| compound | space group | functional | remark | result | experiment |
|---|---|---|---|---|---|
| Co9CuPd2 | Immm | EAM (force field) | - | Voigt–Reuss–Hill shear modulus 53.54 GPa; E_VRH 145.1 GPa; maximum zone-centre vibrational frequency of the computational cell 286.6 cm-1; mixing enthalpy with respect to I4/mmm Co3Pd and I4/mmm Co3Cu 3.013 meV per atom; isotropic Poisson ratio (VRH) 0.356; polycrystalline longitudinal sound velocity 5.057 km s⁻¹ | - |
| TaTiMo2Si4 | Pm, No. 6 | PET-MAD-S 1.6 (machine-learned potential) | - | Voigt–Reuss–Hill shear modulus 102.9 GPa; E_VRH 263.4 GPa; isotropic Poisson ratio (VRH) 0.280; polycrystalline longitudinal sound velocity 6.634 km s⁻¹; polycrystalline transverse sound velocity 3.669 km s⁻¹; Debye temperature Θ_D from the average sound velocity 499.4 K | - |
| Y3ZnIn2Al3 | P-62m, No. 189 | SevenNet-l3i5 (machine-learned potential) | - | Voigt–Reuss–Hill shear modulus 23.01 GPa; E_VRH 61.97 GPa; elastic tensor component C11 87.55 GPa; elastic tensor component C12 52.29 GPa; elastic tensor component C13 55.73 GPa; elastic tensor component C33 106.6 GPa | - |
| Cd4SSe2Te | Pmm2, No. 25 | MACE-MPA-0 (machine-learned potential) | - | Voigt–Reuss–Hill shear modulus 13.48 GPa; E_VRH 36.40 GPa; isotropic Poisson ratio (VRH) 0.350; polycrystalline longitudinal sound velocity 3.354 km s⁻¹; polycrystalline transverse sound velocity 1.612 km s⁻¹; Debye temperature Θ_D from the average sound velocity 172.3 K | - |
| BaMgAs2 | P-6m2, No. 187 | SevenNet-0 (machine-learned potential) | - | Voigt–Reuss–Hill shear modulus 12.31 GPa; E_VRH 33.46 GPa; elastic tensor component C11 58.29 GPa; elastic tensor component C12 29.21 GPa; elastic tensor component C13 28.02 GPa; elastic tensor component C33 68.19 GPa | - |
| CuZnInSe3 | Cm, No. 8 | DFT-LDA | - | Voigt–Reuss–Hill shear modulus 26.28 GPa; E_VRH 69.94 GPa; isotropic Poisson ratio (VRH) 0.330; polycrystalline longitudinal sound velocity 4.238 km s⁻¹; polycrystalline transverse sound velocity 2.133 km s⁻¹; Debye temperature Θ_D from the average sound velocity 250.3 K | CuZnInSe3 (alloy, F-43m): Debye temperature = 223 K (calorimetric, fit of Cp/T against T² below 6 K) |
| RhNi3Al4 | Im-3m, No. 229 | PET-OMat-S (machine-learned potential) | - | Voigt–Reuss–Hill shear modulus 55.44 GPa; E_VRH 149.4 GPa; elastic tensor component C11 186.6 GPa; elastic tensor component C12 152.0 GPa; elastic tensor component C44 114.4 GPa; isotropic Poisson ratio (VRH) 0.348 | - |
| ordered Ga0.5Al0.5Sb | Pmn21, No. 31 | PET-OMat-S (machine-learned potential) | - | Voigt–Reuss–Hill shear modulus 27.99 GPa; E_VRH 69.68 GPa; isotropic Poisson ratio (VRH) 0.245; calculated Vickers hardness (empirical relation) 4.226 GPa; polycrystalline longitudinal sound velocity 4.205 km s⁻¹; polycrystalline transverse sound velocity 2.444 km s⁻¹ | Ga0.5Al0.5Sb (alloy, F-43m): Knoop hardness = 335 kgf/mm² (polycrystal) |
| RbBaCO3F | P-6m2, No. 187 | SevenNet-0+D3(BJ) (machine-learned potential) | doubtful: the cell is unstable against strain in DFT | Voigt–Reuss–Hill shear modulus 10.06 GPa; E_VRH 27.65 GPa; elastic tensor component C11 54.27 GPa; elastic tensor component C12 44.48 GPa; elastic tensor component C13 12.98 GPa; elastic tensor component C33 80.68 GPa | - |
| CuGaSnTe4 | I-4 | DFT-LDA | - | Voigt–Reuss–Hill shear modulus 20.41 GPa; E_VRH 51.40 GPa; elastic tensor component C11 54.36 GPa; elastic tensor component C12 27.17 GPa; elastic tensor component C13 26.01 GPa; elastic tensor component C33 53.23 GPa | - |
| W3P2N | R32, No. 155 | PET-OMAD-S (machine-learned potential) | - | Voigt–Reuss–Hill shear modulus 104.6 GPa; E_VRH 278.2 GPa; maximum zone-centre vibrational frequency of the computational cell 437.7 cm-1; mixing enthalpy with respect to P-6m2 WN and P-6m2 WP 175.4 meV per atom; isotropic Poisson ratio (VRH) 0.330; polycrystalline longitudinal sound velocity 5.535 km s⁻¹ | - |
| WRh2Cu | I4/mmm | PET-OMat-S (machine-learned potential) | - | Voigt–Reuss–Hill shear modulus 107.3 GPa; E_VRH 281.6 GPa; elastic tensor component C11 324.6 GPa; elastic tensor component C12 195.5 GPa; elastic tensor component C13 208.1 GPa; elastic tensor component C33 380.3 GPa | - |
| SrWF6 | P312 | BEEF-vdW | - | Voigt–Reuss–Hill shear modulus 10.72 GPa; E_VRH 28.60 GPa; elastic tensor component C11 32.59 GPa; elastic tensor component C12 20.34 GPa; elastic tensor component C13 27.39 GPa; elastic tensor component C33 61.88 GPa | - |
| Cs5AuO2Te | P4/mmm | DFT (PBEsol) | - | Voigt–Reuss–Hill shear modulus 8.27 GPa; E_VRH 21.86 GPa; elastic tensor component C11 35.25 GPa; elastic tensor component C12 8.82 GPa; elastic tensor component C13 13.03 GPa | - |
| SnGeSi6 | P-42m | DFT (r2SCAN) | - | Voigt–Reuss–Hill shear modulus 59.07 GPa; E_VRH 143.6 GPa; elastic tensor component C11 144.7 GPa; elastic tensor component C12 54.67 GPa; elastic tensor component C13 53.85 GPa | - |
| CsMgAgS2 | Cmme, No. 67 | AM05 | - | Voigt–Reuss–Hill shear modulus 10.11 GPa; E_VRH 26.23 GPa; isotropic Poisson ratio (VRH) 0.297; polycrystalline longitudinal sound velocity 2.956 km s⁻¹; polycrystalline transverse sound velocity 1.589 km s⁻¹ | - |
| Hf2Ir6C | Fm-3m | MACE-MPA-0 (machine-learned potential) | - | Voigt–Reuss–Hill shear modulus 125.0 GPa; E_VRH 323.9 GPa; elastic tensor component C11 408.5 GPa; elastic tensor component C12 191.9 GPa; elastic tensor component C44 137.5 GPa; isotropic Poisson ratio (VRH) 0.296 | - |
| BeHgZn3S5 | R3m, No. 160 | PET-OMat-S+D3(BJ) (machine-learned potential) | - | Voigt–Reuss–Hill shear modulus 29.82 GPa; E_VRH 78.84 GPa; elastic tensor component C11 108.0 GPa; elastic tensor component C12 52.43 GPa; elastic tensor component C13 47.97 GPa; elastic tensor component C33 158.8 GPa | - |
| SrCaAuAl | Amm2, No. 38 | PET-OMAD-S (machine-learned potential) | - | Voigt–Reuss–Hill shear modulus 12.76 GPa; E_VRH 33.77 GPa; isotropic Poisson ratio (VRH) 0.323; polycrystalline longitudinal sound velocity 3.079 km s⁻¹; polycrystalline transverse sound velocity 1.573 km s⁻¹; Debye temperature Θ_D from the average sound velocity 172.2 K | - |
| MgCdZn2Te4 | P3m1, No. 156 | PET-OMat-S+D3(BJ) (machine-learned potential) | - | Voigt–Reuss–Hill shear modulus 15.65 GPa; E_VRH 41.81 GPa; elastic tensor component C11 63.98 GPa; elastic tensor component C12 35.33 GPa; elastic tensor component C13 25.46 GPa; elastic tensor component C33 82.11 GPa | - |
| MgMoIr2 | P4/mmm, No. 123 | PET-OMAD-S (machine-learned potential) | - | Voigt–Reuss–Hill shear modulus 126.2 GPa; E_VRH 314.0 GPa; elastic tensor component C11 415.4 GPa; elastic tensor component C12 101.2 GPa; elastic tensor component C13 136.9 GPa; elastic tensor component C33 281.2 GPa | - |
| silicon ditelluride (SiTe2) | I-42d, No. 122 | DFT-LDA | doubtful: it relaxed to a cell whose proportions differ from the given one's by over 8% | Voigt–Reuss–Hill shear modulus 9.86 GPa; E_VRH 24.78 GPa; elastic tensor component C11 38.61 GPa; elastic tensor component C12 -0.79 GPa; elastic tensor component C13 25.29 GPa | - |
| Ag3PdAuSn | P1 | PET-OMat-S (machine-learned potential) | - | Voigt–Reuss–Hill shear modulus 22.64 GPa; E_VRH 63.04 GPa; maximum zone-centre vibrational frequency of the computational cell 149.6 cm-1; mixing enthalpy with respect to C2 Ag4AuSn and C2 Pd4AuSn -28.19 meV per atom; isotropic Poisson ratio (VRH) 0.392; polycrystalline longitudinal sound velocity 3.348 km s⁻¹ | - |
| CdHgZn2S4 | P-42m, No. 111 | PET-OMat-S+D3(BJ) (machine-learned potential) | - | Voigt–Reuss–Hill shear modulus 23.04 GPa; E_VRH 61.91 GPa; elastic tensor component C11 82.39 GPa; elastic tensor component C12 55.58 GPa; elastic tensor component C13 57.89 GPa; elastic tensor component C33 87.37 GPa | - |